GGA-PBEsol run on trigonal Zn3S2Se (P31m, no. 157) finished: volume = 20.2 Å³ per atom
r2SCAN meta-GGA run on monoclinic hafnium dioxide, under 4 GPa finished: volume = 11.1 Å³ per atom [measured: HfO2 (P21/c) at ambient pressure: volume 11.53 Å³/atom (diffraction)]
r2SCAN meta-GGA run on tetragonal Al3Sc2Au2Zn (P-4m2, no. 115) finished: volume = 17.2 Å³ per atom
r2SCAN meta-GGA run on orthorhombic potassium niobium oxide (Amm2, no. 38), -0.8% (010) biaxial strain finished: lattice constant a = 3.934 Å, lattice constant b = 5.743 Å, lattice constant c = 5.696 Å, density = 4.645 g/cm³, mean distance to the nearest neighbour = 2.063 Å, shortest distance from O to its first shell of neighbours = 1.874 Å [measured: KNbO3 (perovskite, Amm2): a = 4.007 Å (on the paper's own axes); unstrained KNbO3 (rhombic, Amm2): density 4.64 g/cm³]
optB88-vdW run on monoclinic NbZn (P2_1/m, no. 11) finished: calculated band gap = 0.00 eV
HLE16 run on trigonal MgCd2S3 (P3m1, no. 156), -3% (0001) biaxial strain finished: mean electronic relative permittivity = 3.941, long-wavelength refractive index (mean over directions) = 1.985
r2SCAN50 run on cubic magnesium telluride (F-43m, no. 216), [001], [110] shear strain component = +2.25% finished: calculated smallest direct gap = 5.446 eV [measured: unstrained MgTe (F-43m): band gap 3.6 eV]
GGA-PBEsol run on Cs2PdCl4 (P4/mmm) (remark: without LO-TO splitting) finished: top optical phonon = 326 cm⁻¹
r2SCAN+rVV10 run on monoclinic palladium diselenide (P2_1/c, no. 14), +2% (001) biaxial strain (remark: without LO-TO splitting) finished: top optical phonon = 261 cm⁻¹ [measured: unstrained PdSe2 (orthorhombic puckered pentagonal layered, Pbca): highest zone-centre phonon 271.5 cm⁻¹ (300 K, Raman)]
DFT-LDA run on tetragonal NiPdZn2As2 (P-4m2, no. 115) finished: density of states within about 0.4 eV of the Fermi level = 0.307 states/eV per atom
r2SCAN meta-GGA run on tetragonal Y3Co2Ga (P4/mmm, no. 123), -2.25% (001) biaxial strain finished: lowest optical phonon at the zone centre (negative if imaginary) = 80.48 cm⁻¹
DFT-LDA run on MnFeAl2 (P4/mmm), +2% biaxial strain in the (100) plane, other dimensions held finished: calculated band gap = 0.00 eV
GFN1-xTB (tight binding) run on 2H-tungsten disulphide, uniaxial strain ∥ [11-20]: +2.25% finished: energy relative to the unstrained cell = 4.911 meV/atom, uniaxial stress, positive in tension = 3.993 GPa
GGA-PBEsol run on orthorhombic Cu5Ga (Cmmm, no. 65), +1% (001) biaxial strain finished: volume = 11.9 Å³ per atom
GW (G0W0@PBEsol) run on tetragonal Cd3ZnS4 (P-4m2, no. 115) finished: calculated smallest direct gap = 2.035 eV
r2SCANh run on B3N2P (I-4m2), -0.8% uniaxial strain along [110] finished: calculated band gap = 2.08 eV
GGA-PBEsol run on Zr2As (I4/mmm) finished: lowest optical phonon at the zone centre (negative if imaginary) = 96.69 cm⁻¹
PBEsol+DMFT run on Ni3In (P63/mmc), +4.5% biaxial strain in the (11-20) plane finished: largest lasting moment of a d shell in the paramagnet = 0.224 μB, largest instantaneous moment of a d shell = 1.013 μB, mass enhancement of the quasiparticles = 1.978
MACE-MPA-0 (machine-learned potential) run on hexagonal Mg3AlB8 (P6/mmm, no. 191) finished: shear modulus (Hill average) = 109.1 GPa, Young's modulus (Hill average) = 273.5 GPa, elastic constant C11 = 412.5 GPa, elastic constant C12 = 107.5 GPa, elastic constant C13 = 61.46 GPa, elastic constant C33 = 384.9 GPa
GGA-PBEsol run on rhombohedral Sn3NO4F3 (R3, no. 146), under 10 GPa finished: lowest optical phonon at the zone centre (negative if imaginary) = 70.68 cm⁻¹
WC run on cubic Zr2WAu (Fm-3m, no. 225) (remark: doubtful: it includes the strain energy of another functional's geometry) finished: energy of formation = -0.18 eV per atom
r2SCAN meta-GGA run on Zr2InN MAX phase, -1% (11-20) biaxial strain finished: strain normal to the (11-20) plane = 0.719 %
GGA-PBEsol run on tetragonal Ba4SbBiO (I4mm, no. 107) finished: volume = 35.8 Å³ per atom
GGA-PBEsol run on trigonal RbCdGaBr6 (P312, no. 149) finished: volume = 34.5 Å³ per atom
WC run on hexagonal BaPtP (P-6m2, no. 187) finished: density of states within about 0.2 eV of the Fermi level = 0.623 states/eV per atom, mean Fermi velocity = 4.666 10⁵ m/s, Drude plasma energy (mean over directions) = 4.567 eV, Drude plasma energy (in the basal plane) = 5.517 eV, Drude plasma energy (along c) = 1.304 eV, resistivity times mean free path, ρλ (mean over directions) = 16.15 10⁻¹⁶ Ω m²
HSE06+D3(BJ) run on cubic tin(IV) sulfide (Fd-3m, no. 227) (remark: doubtful: it includes the strain energy of another functional's geometry) finished: energy of formation = -0.61 eV per atom [measured: SnS2 (P-3m1): formation enthalpy -154 kJ/mol (298 K)]
r2SCAN meta-GGA run on monoclinic Si3C (C2/m, no. 12) finished: density of states within about 0.2 eV of the Fermi level = 0.183 states/eV per atom
MACE-MPA-0 (machine-learned potential) run on Co6ZnGaSn4 (P6/mmm) finished: lowest optical phonon at the zone centre (negative if imaginary) = 37.86 cm⁻¹
GGA-PBEsol run on In3RhGa2 (Immm) finished: lowest optical phonon at the zone centre (negative if imaginary) = 31.96 cm⁻¹
rVV10 run on triclinic TlIn3H4Se4 (P1, no. 1) finished: energy of formation = -0.24 eV per atom
GGA-PBEsol run on Cu2CdSnTe4 (I-42m), +1.6% uniaxial strain along [001], other dimensions held (remark: without LO-TO splitting) finished: top optical phonon = 180 cm⁻¹ [measured: unstrained Cu2CdSnTe4 (I-42m): highest zone-centre phonon 196 cm⁻¹ (powder, Raman)]
r2SCAN meta-GGA run on cubic LiInCu4 (F-43m, no. 216) (remark: without LO-TO splitting) finished: top optical phonon = 315 cm⁻¹